First-principles data

HSEsol gives a sheet of InGaS2 (remark: doubtful) an electron affinity of 4.17 eV.

r2SCAN meta-GGA predicts that CuIn<sub>2</sub>GeO<sub>6</sub> (space group P-6m2) ((0001)-plane biaxial strain: -2.4%) has a unit cell dimension a of 3.354 Å, a length of lattice vector c of 11.79 Å, a crystallographic density D<sub>x</sub> of 6.676 g/cc, a mean nearest-neighbour distance of 1.948 Å, a min. O–1NN distance of 1.827 Å and a longest O–X distance (X = first-shell neighbor) of 2.091 Å.

DFT (PBE) gives SrMgSe<sub>2</sub> (space group R-3m) a cell volume per atom of 25.8 A^3/atom.

r2SCAN+rVV10 gives NbWMo<sub>2</sub>S<sub>8</sub> (space group Pmm2) (remark: doubtful: it includes the strain energy of another functional's geometry) an E<sub>form</sub> of -1.08 eV atom⁻¹.

PET-MAD-S 1.6 (machine-learned potential) gives Pt<sub>7</sub>PdGeSi<sub>7</sub> (space group Pm) a cell volume per atom of 15.3 A^3/atom.

DFT (PBE) predicts that AuTe2I (space group Pmma) (-2.4% biaxial strain in the (001) plane) has a strain energy per atom of 6.849 meV atom⁻¹ and a half-trace of the in-plane stress tensor (compression negative) of -1.396 GPa.

rev-vdW-DF2 predicts that PtWS<sub>4</sub> (space group P2/m) has a unit cell dimension a of 5.334 Å, a lattice constant b of 3.410 Å, a length of lattice vector c of 6.237 Å, a crystallographic density D<sub>x</sub> of 7.427 g/cc, a mean nearest-neighbour distance of 2.412 Å and a cell angle beta (conventional cell) of 91.67 degrees.

PBE0@PBE gives ordered Ba<sub>0.5</sub>Ca<sub>0.5</sub>HfO<sub>3</sub> (space group P4/mmm) a calculated band gap of 6.17 eV.

DFT (PBEsol) gives MgZnO2 (space group R-3m) (-1% biaxial strain in the (0001) plane) an ε<sub>⊥</sub> (normal to the (0001) plane) of 0.625 %.

rSCAN gives BiSb (space group F-43m) a cell volume per atom of 44.9 A^3/atom.

PET-OMat-S+D3(BJ) (machine-learned potential) gives ordered ZnSe<sub>0.5</sub>Te<sub>0.5</sub> (space group P3m1) an E<sub>form</sub> of -0.49 eV atom⁻¹.

LAK predicts that Bi<sub>2</sub>FeAlO<sub>6</sub> (space group P4/mmm) (at a pressure of 12 GPa) (remark: doubtful: the run may have ended in a false, metastable or unconverged electronic or spin state) has a total magnetic moment per atom of 0.25 Bohr magnetons per atom.

MACE-MPA-0 (machine-learned potential) predicts that C15 ZrZn2 (space group Fd-3m) (at 5 GPa) (remark: without LO-TO splitting) has a highest Γ-point phonon frequency of 237 cm⁻¹.

MACE-MPA-0 (machine-learned potential) predicts that Pb<sub>2</sub>MgSSe<sub>2</sub> (space group Immm) ((010)-plane biaxial strain: +1%) has a strain energy per atom of 1.918 meV atom⁻¹ and a half-trace of the in-plane stress tensor (compression negative) of 1.134 GPa.

DFT (PBE) gives ordered Sc<sub>0.75</sub>In<sub>0.25</sub>N (space group C2/c) a crystallographic density D<sub>x</sub> of 5.325 g/cc, a mean nearest-neighbour distance of 2.234 Å, a unit cell dimension a of 11.16 Å, a lattice constant b of 6.466 Å, a length of lattice vector c of 5.601 Å and a cell angle beta (conventional cell) of 109.4 degrees.

DFT (PBEsol) gives Cu2Nb3S6Te (space group Amm2) a near-Fermi-level density of states (DOS, window half-width ≈ 0.4 eV) of 0.433 states/eV per atom.

PBE+D3(BJ) predicts that ordered W<sub>0.25</sub>Mo<sub>0.75</sub>S<sub>1.25</sub>Se<sub>0.75</sub> (space group Cm) ((100)-plane biaxial strain: +1.5%) has a calculated band gap of 0.72 eV.

r2SCAN meta-GGA gives PX-phase PbTiO<sub>3</sub> ((001)-plane biaxial strain: +3.6%) a unit cell dimension a of 12.92 Å, a length of lattice vector c of 3.725 Å, a crystallographic density D<sub>x</sub> of 6.476 g/cc, a mean nearest-neighbour distance of 1.921 Å, a min. Ti–1NN distance of 1.786 Å and a longest Ti–X distance (X = first-shell neighbor) of 1.937 Å. Experimentally, unstrained PbTiO3 (I4/m) has a = 12.385, c = 3.82 Å (293 K, synchrotron powder diffraction). Experimentally, unstrained PbTiO3 (P4mm) has a density of 7.9 g/cm³ (single crystal).

DFT (PBEsol) predicts that RhCu<sub>2</sub>Al<sub>6</sub> (space group C2/m) (at a pressure of 10 GPa) has a cell volume per atom of 15.1 A^3/atom.

GFN1-xTB (tight binding) predicts that SiSn (space group Pm-3m) has a modulus of rigidity (Hill average) of 28.20 GPa, a VRH-averaged elastic modulus E of 79.86 GPa, an energy relative to the Pmma phase of -31.31 meV atom⁻¹ and a VRH Poisson's ratio of 0.416.

DFT (PBEsol) gives Sc2O3 (space group R3m) a crystallographic density D<sub>x</sub> of 3.775 g/cc, a mean nearest-neighbour distance of 2.044 Å, a unit cell dimension a of 3.392 Å, a length of lattice vector c of 18.26 Å and an average distance from the Sc site to its first coordination shell of 2.107 Å. When Sc2O3 (Ia-3) is measured, the density is 3.86 g/cm³ (calculated theoretical (pore-free) density).

PET-OMAD-S (machine-learned potential) predicts that KYAu10 (space group P6/mmm) has a bulk modulus K of 118 GPa.

SevenNet-0 (machine-learned potential) gives Ba3SiS (space group Pm-3m) a v<sub>L</sub> (polycrystal) of 3.274 km s⁻¹, a polycrystalline shear wave velocity of 1.869 km s⁻¹ and a Debye temperature from elastic wave velocities of 179.8 K.

DFT (PBE) gives PdNi<sub>2</sub>ZnSb<sub>4</sub> (space group P2/m) ((100)-plane biaxial strain: -3%) a calculated band gap of 0.00 eV.